Calculated properties

## Sb2Si3O9 (space group P63/m)
r²SCAN+D4 results
bulk modulus: 47 GPa

## (0 0 1)-oriented Ca2Zn(PO4)2 surface (space group C2/m, No. 12)
r2SCAN results
surface energy: 0.4 J/m2

## Sb5Se (space group Imm2), (150) surface
r²SCAN+rVV10 results
surface energy: 0.4 J/m2

## Cu2MgGeSe2S2 (space group C2, No. 5)
r2SCAN results
net magnetic moment: 0.0 μB/atom

## ScPtAl (space group Pnma, No. 62)
r2SCAN results
formation energy: -1.2 eV/atom

## Pd7Au5 (space group P-4m2, No. 115)
r2SCAN results
density: 15.00 g/cm³
energy above competing phases: 6 meV/atom
cohesive energy: 3.90 eV/atom
states at Fermi level: 0.77 per eV per atom

## Cu7Au3 (space group C2/m, No. 12)
r2SCAN results
net magnetic moment: 0.0 μB/atom

## CuAu-I ordered InGaAs2 (space group P-4m2)
r²SCAN with spin-orbit coupling results
split-off energy of the valence edge in r2SCAN: 0.336 eV
spin splitting at the valence edge in r2SCAN: 0.000 meV
linear coefficient of the valence edge's spin splitting in r2SCAN: 0.06 eV Å
share of Rashba's pattern in the valence edge's spins in r2SCAN: 0.00 %
spin splitting at the conduction edge in r2SCAN: 0.000 meV

## (0 1 1)-oriented RhSi surface (space group P2_1/c, No. 14)
r2SCAN results
work function: 5.1 eV

## K3BiTe3 (space group P2_13, No. 198)
the study of doping limits (r²SCAN+rVV10, against HSE06's band edges) results
p-type doping limit above the valence-band top: 0.47 eV
n-type doping limit below the conduction-band bottom: 0.33 eV

## AlN (space group F-43m, No. 216)
HSE06 results
calculated least direct gap: 5.58 eV
density: 3.27 g/cm³
energy above competing phases: 26 meV/atom
measured: AlN (F-43m): smallest direct gap = 5.93 eV (film, spectroscopic ellipsometry); AlN (P63mc): density = 3.25 g/cm³ (ceramic)

## Ruddlesden-Popper Sr2MnO4
r²SCAN+U results
density: 5.45 g/cm³
energy above competing phases: -6 meV/atom